Computed values

* Ni5Co2Pt4 (space group Cm, No. 8), constrained to the Ni5Co2Cu4 lattice: DFT-PBEsol mean nearest-neighbor separation 2.379 Å, mean distance d_avg of the 12 nearest atoms from the Pt site 2.503 Å
* C4Cl4S3 (space group P-1): DD-RSH-CAM calculated E_g 3.96 eV
* MgPd4Ag4 (space group I4/mmm), +3% biaxial strain in the (110) plane, other dimensions held: DFT-r2SCAN DOS near E_F (about ±0.2 eV) 0.325 states/eV per atom, total energy per atom referenced to zero strain 22.00 meV atom⁻¹, mean biaxial stress (tension positive) 6.767 GPa
* TiCuAl2 (space group P4/mmm, No. 123), constrained to the TiPtAl2 lattice: DFT-r2SCAN DOS near E_F (about ±0.2 eV) 0.493 states/eV per atom, average Fermi velocity 4.385 10⁵ m/s, Voigt–Reuss–Hill shear modulus 66.89 GPa, polycrystalline Young's modulus (Hill) 164.9 GPa, C11 175.3 GPa, C12 59.83 GPa
* Zr2CoZn (space group P4/mmm, No. 123): DFT-r2SCAN (remark: not the ground state; doubtful) E_form -0.21 eV/atom
* CaHfN2 (space group Pmmn): DFT-r2SCAN incompressibility 131 GPa
* Co4Al3Si (space group P4/mmm, No. 123), P = 5 GPa: DFT-PBEsol magnetic moment per atom 0.13 Bohr magnetons per atom
* Ca2Co3Cd (space group R-3m, No. 166), 120° spin configuration: DFT (LDA) magnetic moment per atom 0.00 Bohr magnetons per atom
* CeSn (space group I41/amd, No. 141): DFT-HSE06 (remark: doubtful: the run may have ended in a false, metastable or unconverged electronic or spin state) magnetic moment per atom 0.57 Bohr magnetons per atom
* MnCo2Pt8 (space group C2/m, No. 12), constrained to the MnCo2Ni8 lattice: PBEsol+DMFT maximum long-time d-shell magnetic moment in the paramagnetic phase 1.643 μ_B, largest instantaneous d-electron local moment 2.460 μ_B, mass enhancement m*/m 1.736
* Pd2PtCd2S8 (space group C2/m): rSCAN calculated minimum vertical band gap 0.665 eV
* Cs2HfO3 (space group P21/c, No. 14): DD-RSH-CAM calculated minimum vertical band gap 6.359 eV
* ScCu2Zn (space group Pm-3m, No. 221): LDA (VWN) (remark: doubtful: it includes the strain energy of another functional's geometry) E − E(Fm-3m ordering) 71.09 meV atom⁻¹
* MoSi2 (space group Pnma): MS0 power reflection coefficient at 589 nm 44.43 %, optical constant n at 589 nm 4.825, imaginary refractive index (589 nm) 0.893, optical constant n at 193 nm 2.631, imaginary refractive index (193 nm) 3.754; vs experimental value: MoSi2 (C11b, I4/mmm): refractive index 4.781 (single crystal, at 619.9 nm, along c, ellipsometry)
* Ga2B2P3Sb (space group R3m, No. 160), (0001)-plane biaxial strain: +4.5%, cell clamped out of plane: DFT-r2SCAN calculated E_g 0.34 eV
* Nb3CoNi2Si3 (space group P3m1, No. 156), under biaxial strain of +1% in the (0001) plane: PET-OMat-S (machine-learned potential) total energy per atom referenced to zero strain 1.422 meV atom⁻¹, mean biaxial stress (tension positive) 1.465 GPa
* Cs3In3Sb2 (space group R-3m, No. 166): PET-MAD-S 1.6 (machine-learned potential) lowest ω_opt(Γ) (< 0 if imaginary) 12.76 cm-1
* Ga3Al5As8 (space group Cm, No. 8), Cm ordering, 58% unlike pairs: HSE06@PBE calculated minimum vertical band gap 1.843 eV
* Ge3SiC2 (space group P1), at 5 GPa: DFT-r2SCAN mean atomic volume 14.2 Å3/atom
* Ga3Se2 (space group R-3m, No. 166): LAK DOS near E_F (about ±0.2 eV) 0.239 states/eV per atom
* TiAu4 (space group I4/m, No. 87), under biaxial strain of +2% in the (001) plane: DFT-HSE06 mean atomic volume 17.0 Å3/atom
* MoPd (space group Pm-3m, No. 221): RPA@r²SCAN E_form 0.43 eV/atom
* TiTaWCo (space group F-43m): rSCAN DOS near E_F (about ±0.2 eV) 0.433 states/eV per atom, average Fermi velocity 3.135 10⁵ m/s
* TaRuFeIn (space group F-43m): MACE-MPA-0 (machine-learned potential) E_form -0.13 eV/atom
* Fe5GaSn2 (space group I4/mmm, No. 139): DFT-PBEsol ρ 9.256 g cm⁻³, mean nearest-neighbor separation 2.584 Å, a-axis length 5.706 Å, c 6.462 Å, mean distance d_avg of the 8 nearest atoms from the Sn site 2.584 Å
* Fe2AlB2 MAB phase, under biaxial strain of +2.4% in the (001) plane: DFT-PBEsol mean atomic volume 9.1 Å3/atom; vs experimental value: unstrained Fe2AlB2 (Cmmm): volume 9.28 Å³/atom (diffraction)
* SrSnS3 (space group Cmcm, No. 63): DFT-PBEsol Voigt–Reuss–Hill shear modulus 29.36 GPa, polycrystalline Young's modulus (Hill) 76.05 GPa, Poisson's ratio (Hill) 0.295, speed of sound (longitudinal, polycrystalline) 4.751 km/s, transverse wave speed c_T in a polycrystalline solid 2.561 km/s
* Al4CO4 (space group Cmc21, No. 36): evGW0@PBEsol calculated minimum vertical band gap 6.139 eV
* Ruddlesden-Popper Ba2SnO4 (space group I4/mmm, No. 139): DFT-PBEsol incompressibility 110 GPa
* Mn2GaS4 (space group Fd-3m, No. 227): DFT-PBEsol (remark: not the ground state) mean atomic volume 17.7 Å3/atom
* CuSnBi (space group R-3m): DFT-HSE06 calculated E_g 0.00 eV
* Cu3P (space group Pm-3m, No. 221): r²SCAN-L mean atomic volume 20.9 Å3/atom; vs experimental value: Cu3P (P63cm): volume 12.61 Å³/atom (diffraction)